- triclinic La$_7$Ga$_{16}$ZrO$_{36}$ (P1): HSEsol calculated E$_g$^dir 1.79 eV, D$_{calc}$ 6.07 g/cm^3, energy relative to competing phases 83 meV atom⁻¹
- SrCd23Be6Se30 (P1): HSEsol net magnetization 0.00 μB/atom
- orthorhombic Ca$_2$Cu (Pnma): optB86b-vdW D$_{calc}$ 2.71 g/cm^3, energy relative to competing phases -5 meV atom⁻¹, density of states at the Fermi level 0.75 per eV per atom
- tetragonal Mn$_4$FeAl$_5$ (P4/mmm): r²SCAN, from the Fermi surface average plasma frequency ω$_p$ 3.06 eV
- B20 ruthenium monosilicide, (221) surface: DFT-r2SCAN (remark: may be polar) surface formation energy 2.49 J/m²
- cubic Co$_7$Ir (Fm$\bar{3}$m): DFT-r2SCAN max. atomic moment 2.02 Bohr magnetons, magnetization 1.80 T, Fermi-level spin polarization magnitude 50 %, energy advantage of parallel spin alignment over the best alternative arrangement 138 meV per magnetic atom
- AgAlS2 (P3m1), (10-11) surface: DFT-r2SCAN (remark: perhaps lowered by a distortion) surface formation energy 0.43 J/m²
- orthorhombic indium sulfide iodide (Pmmn): r²SCAN+rVV10 interlayer sliding barrier 5.06 meV/Å²
- tetragonal Ti$_2$WB$_2$ (P4/mbm), (201) surface: DFT-r2SCAN surface formation energy 3.06 J/m²
- rhombohedral CdInPS (R3m): DFT-r2SCAN B$_0$ 64 GPa
- PrSbO4 (P21/c): DFT-r2SCAN (remark: 4f levels left out) calculated band gap 3.07 eV
- Ag4HgGe2S7 (Cc): r²SCAN+rVV10 cell volume per atom 22.2 Å^3/atom; vs observed: volume 22.32 Å³/atom (diffraction)
- Ag2CdGeS4 (Pna21): r²SCAN+rVV10 cell volume per atom 22.7 Å^3/atom
- triclinic Zr$_3$SnO$_8$ (P1), ($\bar{1}$11) surface: DFT-r2SCAN surface formation energy 1.29 J/m²
- SrCaZn (P4/nmm): DFT-r2SCAN net magnetization 0.00 μB/atom
- ZrPtSn (F-43m): r²SCAN+rVV10 B$_0$ 151 GPa
- orthorhombic LuYO$_3$ (Pnma): r²SCAN+rVV10 net magnetization 0.00 μB/atom
- trigonal Co$_3$Si$_2$ (P$\bar{3}$m1): DFT-r2SCAN E$_{form}$ -0.28 eV/atom
- Fe3CoB4 (Pm), (012) surface: RPBE oxygen adsorption energy calculated with the RPBE functional -0.46 eV
- hexagonal Cu$_7$Ge (P$\bar{6}$m2), (10$\bar{1}$0) surface: RPBE (remark: on the Cu side of (10−10), next to Cu) RPBE activation energy for O$_2$* dissociation 0.07 eV, RPBE dissociative adsorption energy of O$_2$ (adjacent fragments) -2.80 eV
- Aurivillius-phase strontium bismuth tantalate (Cmc2$_1$): DFT-HSE06 calculated E$_g$^dir 3.78 eV; vs observed: band gap 3.94 eV (photoconductivity)
- triclinic Bi$_8$VSi$_7$O$_{28}$ (P1): DFT-r2SCAN B$_0$ 68 GPa
- Sr2SiO4 (Pnma): DFT-HSE06 calculated E$_g$^dir 5.30 eV, calculated energy gap including spin-orbit interaction 5.21 eV, D$_{calc}$ 3.95 g/cm^3, energy relative to competing phases 25 meV atom⁻¹; vs observed: density 4.506 g/cm³ (orthorhombic)
- monoclinic Al$_7$BN$_8$ (Cm), P interstitial defect (P$_{\mathrm{i}}$): r²SCAN, against HSE06's band edges donor transition level below the conduction band minimum 2.05 eV, defect acceptor level above the valence band edge 3.34 eV, depth of the deepest CTL from the closest band edge 2.05 eV